DFT results

| compound | symmetry | method | enthalpy of formation [eV per atom] | measured |
|---|---|---|---|---|
| ThAc₂ | I4/mmm | r2SCAN+rVV10 | 0.09 | - |
| bixbyite Ga₂O₃ | - | DFT-r2SCAN | -2.05 | Ga2O3 (C2/m): formation enthalpy -1089 kJ/mol (298 K, Kubaschewski thermochemical tables) |
| Sc₂BiSbO₈ | P2 | r2SCAN+rVV10 | -2.41 | - |
| AlBeSiAs₃ | C2 | DFT-r2SCAN | -0.37 | - |